DFT results

With r2SCAN, we obtain for Er2 Re3 Si5 in P4/mnc, #128 an average QTAIM atomic volume of Er of 14.9 Å³, an average QTAIM atomic volume of Re of 19.4 Å³ and an average QTAIM atomic volume of Si of 15.0 Å³. With r2SCAN+U, we obtain for Fe2 Li2 O11 Si4 in P-1, #2 a formation enthalpy of -2.7 eV atom⁻¹. With r2SCAN+rVV10, we obtain for C28H26Mn2N4O10 in P-1 a 11 component of the elastic stiffness tensor in Voigt notation of 33.5 GPa, a 12 component of the elastic stiffness tensor in Voigt notation of 20.1 GPa, a 13 component of the elastic stiffness tensor in Voigt notation of 17.4 GPa, a 22 component of the elastic stiffness tensor in Voigt notation of 36.8 GPa, a 23 component of the elastic stiffness tensor in Voigt notation of 21.2 GPa and a 33 component of the elastic stiffness tensor in Voigt notation of 38.1 GPa. With r2SCAN+rVV10, we obtain for Nb4 Si1 Te4 in Pbam, #55 an atomic volume of 26 A^3/atom. Calculations on Pd3 Y1 in I4/mmm, #139 with r2SCAN yield an average QTAIM atomic volume of Y of 13.3 Å³ and an average QTAIM atomic volume of Pd of 18.6 Å³. Calculations on Ruddlesden-Popper SrSm2Al2O7 with r2SCAN shifted to the HSE06 gap yield a refractive index for 589 nm light polarised normal to the c axis of 1.95 and an index of refraction for c-polarized light (589 nm) of 1.98. Calculations on uranyl metavanadate in Pnma, #62 with HSE06 yield a computed direct band gap of 3.92 eV, a computed Eg^SOC of 3.83 eV and a computed smallest direct gap including spin–orbit coupling (SOC) of 3.83 eV. With r2SCAN shifted to the HSE06 gap, we obtain for Al1 K1 O12 P4 in C2/m, #12 an index of refraction at 589 nm along a principal axis tilted 36° from a of 1.51, a RI at 589 nm (along b) of 1.52 and a n (λ = 589 nm, E at 25° to c) of 1.53. Calculations on Mg1 Pd2 Zn1 in P4/mmm, #123 with r2SCAN yield a G of 52.8 GPa, a modulus of elasticity of 139 GPa, a transverse contraction ratio of 0.32, a calculated density of 8.50 g/cm³, a hydrostatic bulk modulus of 126 GPa and a Ranganathan–Ostoja-Starzewski anisotropy index of 1.2. Calculations on Ce1 Cl5 Cs1 Li1 in C2/c, #15 with r2SCAN+U yield a maximum local spin magnetic moment μ_spin within a sphere of 0.99 μB, a mean spin splitting ⟨ΔEs⟩ of the filled bands (topmost 1 eV) of 0.000 eV, an average spin splitting in the lowest 1 eV of unoccupied states of 0.002 eV and an energy of the lowest competing magnetic order relative to the lowest altermagnetic order of 0.0 meV per magnetic atom. Calculations on YbAgGe in P-62m with r2SCAN yield an absorption cross section per unit volume of a small sphere in water from 400 to 700 nm of 14 μm²/μm³ and an absorption cross section per unit volume of a small sphere in water from 700 to 1350 nm of 9.0 μm²/μm³. Calculations on C4 N1 Ti8 in R-3m, #166 with r2SCAN yield a plasma frequency ωp of 2.40 eV, a r.m.s. Fermi speed of 2.64 ×10⁵ m/s, a ρ·λ of 24.7 ×10⁻¹⁶ Ω m², a lowest plasma frequency ωp of 1.83 eV, a maximum Drude plasma frequency of 2.64 eV and a resistivity × MFP along the best axis of 20.5 ×10⁻¹⁶ Ω m². Calculations on K1 Na2 O7 Pu2 in Cmcm, #63 with r2SCAN yield a magnetization M of 0.4 μB/atom. Calculations on Nb3 Ru3 Ta2 in R3m, #160 with r2SCAN yield a ⟨q_Bader⟩(Ta) of 0.90 e, a ⟨q_Bader⟩(Nb) of 0.67 e and a ⟨q_Bader⟩(Ru) of -1.28 e. With r2SCAN, we obtain for Ti2TaMo in F-43m an ε2 at 0.5 eV excluding the intraband (Drude) term of 43, an ε2 at 0.75 eV excluding the intraband (Drude) term of 33, an ε2 at 1 eV excluding the intraband (Drude) term of 23, an ε2 at 1.25 eV excluding the intraband (Drude) term of 25, an ε2 at 1.5 eV excluding the intraband (Drude) term of 22 and an ε2 at 2 eV excluding the intraband (Drude) term of 19. Calculations on CeAg2UO2Se2 in P4mm with r2SCAN yield a magnetization M of 0.5 μB/atom. Calculations on C24H16Cd2N14O6 in P-1, #2 with r2SCAN+rVV10 yield a 44 component of the elastic stiffness tensor in Voigt notation of 5.2 GPa, a 55 component of the elastic stiffness tensor in Voigt notation of 3.9 GPa, a 66 component of the elastic stiffness tensor in Voigt notation of 5.3 GPa, a 14 component of the elastic stiffness tensor in Voigt notation of 0.2 GPa, a 15 component of the elastic stiffness tensor in Voigt notation of -1.7 GPa and a 16 component of the elastic stiffness tensor in Voigt notation of -1.2 GPa. With r2SCAN, we obtain for Ir3 Si7 Y1 in R-3c, #167 a N_4d(EF) of Y in states/(eV·Y atom) of 0.013, a N_5d(EF) of Ir in states/(eV·Ir atom) of 0.012 and a N_3p(EF) of Si in states/(eV·Si atom) of 0.007. With HSE06, we obtain for Ba1 O7 Si2 Zr1 in P2_1/c, #14 a computed electronic band gap of 6.7 eV. Calculations on Po1 Rb4 S1 in R-3m, #166 with r2SCAN shifted to the HSE06 gap+SOC yield a refractive index extrapolated to infinite wavelength of 1.92, an optical dielectric constant of 3.70, a n(589 nm) of 2.14, a Δn (long-wavelength limit) of 0.017, a birefringence at 589 nm of 0.107 and a threshold energy for direct absorption of 1 per micrometer of 1.88 eV. With r2SCAN, we obtain for Ca3 Pd2 Pt7 in R-3m, #166 a CIE 1976 lightness of 84, a CIELAB a* of -2, a b* of 7 and a C* value in CIELAB color space of 7. With r2SCAN, we obtain for Au4 Ca1 Sb1 in F-43m, #216 a formation enthalpy of -0.4 eV atom⁻¹. Calculations on Hf5 Sc2 Zr5 in C2/m, #12 with r2SCAN yield an average QTAIM atomic volume of Sc of 13.4 Å³, an average QTAIM atomic volume of Hf of 26.4 Å³ and an average QTAIM atomic volume of Zr of 23.6 Å³. With r2SCAN, we obtain for Sc2TiGaC in P4/mmm an ε2 at 0.5 eV excluding the intraband (Drude) term of 0.50, an ε2 at 0.75 eV excluding the intraband (Drude) term of 1.2, an ε2 at 1 eV excluding the intraband (Drude) term of 6.0, an ε2 at 1.25 eV excluding the intraband (Drude) term of 14, an ε2 at 1.5 eV excluding the intraband (Drude) term of 17 and an ε2 at 2 eV excluding the intraband (Drude) term of 21. In experiments on Ce5 Mg41 (I4/m), the volume is 24.77 Å³/atom (diffraction). With r2SCAN, we obtain for Ce5 Mg41 in I4/m, #87 an atomic volume of 25 A^3/atom. With r2SCAN, we obtain for V3WFe2 in P4/mmm an atomic volume of 13 A^3/atom. Calculations on C9H14N4O in P-1, #2 with r2SCAN+rVV10 shifted to the HSE06 gap yield a refractive index n at 44° from [010] (λ = 589 nm) of 1.58, a n (λ = 589 nm, E at 37° to c) of 1.70 and a refractive index n at 46° from [010] (λ = 589 nm) of 1.75. With r2SCAN, we obtain for Hf2NbC3 in P-3m1 an average QTAIM atomic volume of Hf of 10.9 Å³, an average QTAIM atomic volume of Nb of 11.2 Å³ and an average QTAIM atomic volume of C of 13.1 Å³. Calculations on Ca1 Pt1 Si3 in I4mm, #107 with r2SCAN yield a plasma frequency ωp of 4.77 eV, a r.m.s. Fermi speed of 7.46 ×10⁵ m/s, a ρ·λ of 17.0 ×10⁻¹⁶ Ω m², a lowest plasma frequency ωp of 4.26 eV, a maximum Drude plasma frequency of 5.01 eV and a resistivity × MFP along the best axis of 16.0 ×10⁻¹⁶ Ω m². Calculations on Br8 Cs3 Na3 Pb1 in R-3m, #166 with r2SCAN+rVV10 yield a number of electrons in occupied 5p states per Cs atom of 6.0, a band center ε_5p − E_VBM of occupied Cs states of -7.26 eV, a number of electrons in occupied 6s states per Pb atom of 2.0, a band center ε_6s − E_VBM of occupied Pb states of -6.22 eV, a number of electrons in occupied 6p states per Pb atom of 1.4 and a number of electrons in occupied 4p states per Br atom of 5.7. With r2SCAN, we obtain for La1 Pt2 Sc3 in Pmc2_1, #26 a bandwidth of hyperbolic dispersion of 0.00 eV and an average interband contribution to Im(ε) in the 800–2500 nm range of 37. Calculations on Cu1 Fe2 Mn1 N1 in P4/mmm, #123 with r2SCAN yield an atomic volume of 11 A^3/atom.